Computed values

Hf3O9PbSr2 in P4/mmm; GGA-PBE; harmonic mean of the directional hole effective masses 1.652 m0
MgSe2Zn in Cm, (100) in-plane biaxial strain of +0.8%; PET-MAD-S 1.6 (machine-learned potential); average volume per atom 24.8 Å^3/atom
LaO3Sc in P3m1; GGA-PBE; ΔHf -3.32 eV atom⁻¹
MoS8W3 in P-6m2; r²SCAN+rVV10; lowest zone-centre optic mode frequency (negative when imaginary) 17.50 cm-1
C8Hf6NbTa in C2/m, (001) in-plane biaxial strain of -3%; GGA-PBEsol; D(E) averaged from about 0.4 eV below to about 0.4 eV above EF 0.225 states/eV per atom; strain energy 43.41 meV atom⁻¹; average in-plane stress (tensile positive) -19.71 GPa
CuTi in Pm-3m, at the lattice parameters of ScCu; GGA-PBE; mean nearest-neighbour distance 2.823 Å; mean distance d_avg of the 8 nearest atoms from the Ti site 2.823 Å
Bi2O6PbTi in R3; MACE-MPA-0+D3(BJ) (machine-learned potential); lowest zone-centre optic mode frequency (negative when imaginary) 69.51 cm-1
NbS4Sn in P-6m2; r²SCAN+D3(BJ); D(E) averaged from about 0.2 eV below to about 0.2 eV above EF 0.604 states/eV per atom
Sn4SeS3 in Pm-3m; GGA-PBEsol; lowest zone-centre optic mode frequency (negative when imaginary) -26.77 cm-1
C3Si5 in P-43m, (001) in-plane biaxial strain of +1.5%; HSE06 hybrid DFT; calculated band gap Eg 0.26 eV
Al3Ga2N8Sc3 in Pm; GGA-PBEsol (remark: doubtful); harmonic mean of the directional hole effective masses 4.980 m0
GaIn2P3 in Imm2, -1.6% [010] uniaxial strain; GGA-PBEsol; largest In–ligand distance in the first coordination shell 2.536 Å; mean transverse normal strain 0.420 %
Al2Cu in P4/mmm, at a pressure of 9 GPa; revTPSS; calculated band gap Eg 0.00 eV; vs expt.: Al2Cu (Al2Cu type, I4/mcm) at ambient pressure: band gap 0 eV (a metal, no gap)
CPb2SeTe5 in P3m1; optB88-vdW; ΔHf 0.35 eV atom⁻¹
Br2Cd, 2D form; r2SCAN meta-GGA; EA 3.89 eV
CN3Nb2Ta2 in P-6m2; GGA-PBE; unit-cell parameter a 3.099 Å; c 10.67 Å; theoretical density 11.26 g/cm^3; mean nearest-neighbour distance 2.211 Å
Rh3Pb2S2 in R-3m, +2% biaxial strain in the (0001) plane, other dimensions held; GGA-PBEsol; mean nearest-neighbour distance 2.478 Å; shortest Rh–X distance (X in the first shell) 2.316 Å; largest Rh–ligand distance in the first coordination shell 2.316 Å
CoAgCu6 in P4/mmm; SevenNet-0 (machine-learned potential); ΔHf 0.12 eV atom⁻¹
MoS4V in P-6m2, +2% [1-100] uniaxial strain; DFT-LDA; D(E) averaged from about 0.2 eV below to about 0.2 eV above EF 0.530 states/eV per atom; highest spin magnetic moment among all atomic sites 0.082 μ_B
BiSbTe3 in Cm; PET-OMAD-S+D3(BJ) (machine-learned potential); average volume per atom 30.5 Å^3/atom
γ-N3Nb4 in I4/mmm, (001) in-plane biaxial strain of +3%; r²SCAN+rVV10; D(E) averaged from about 0.2 eV below to about 0.2 eV above EF 0.398 states/eV per atom
Pb2ZrTiO6 in I4mm, -1.6% biaxial strain in the (001) plane; DFT-LDA; harmonic mean of the directional hole effective masses 0.482 m0
MoSeTe, 2D form, both in-plane lattice constants changed by +2.4%; r2SCAN meta-GGA; strain energy 13.85 meV atom⁻¹; average in-plane stress σ2D (+ tensile, − compressive) 2.703 N/m
HfZr3O8 in P-4m2, -2.4% uniaxial strain along [001]; GGA-PBE; mean transverse normal strain 0.246 %
Hf2N4NbTi in R3m; PET-OMAD-S (machine-learned potential); elastic stiffness constant C44 192.6 GPa; Poisson's ratio (Voigt–Reuss–Hill average) 0.269; longitudinal wave speed cL in a polycrystal 6.475 km/s; vt (polycrystal) 3.639 km/s; elastic-constant Debye temperature TD 548.2 K
GeMg2O6Ti in R3; MACE-MPA-0 (machine-learned potential); elastic stiffness constant C44 69.95 GPa; Poisson's ratio (Voigt–Reuss–Hill average) 0.278; longitudinal wave speed cL in a polycrystal 7.932 km/s; vt (polycrystal) 4.401 km/s; elastic-constant Debye temperature TD 669.5 K
SiO2 in P6222; HSEsol; calculated lowest direct band-gap energy E_dir 7.550 eV; vs expt.: SiO2 (P42/mnm): optical gap 8.75 eV (single crystal, 290 K, optical absorption threshold)
As6Ga5In in P3m1; PET-OMAD-S (machine-learned potential) (remark: without LO-TO splitting); ω_max(Γ) 262 cm-1
HfS4Zr in C2/m; PBE+D3(BJ); ΔHf -1.68 eV atom⁻¹
Cl3HRb4 in Imma; RPBE; calculated band gap Eg 3.80 eV
Ge2SeTe in P4/mmm; rev-vdW-DF2; theoretical density 5.906 g/cm^3; mean nearest-neighbour distance 2.913 Å; unit-cell parameter a 4.120 Å; c 5.826 Å; mean distance d_avg of the 6 nearest atoms from the Ge site 2.913 Å
half-Heusler NiSbSc; GW (G0W0@PBE); calculated band gap Eg 0.66 eV; vs expt.: band gap 0.38 eV (Arrhenius fit of resistivity)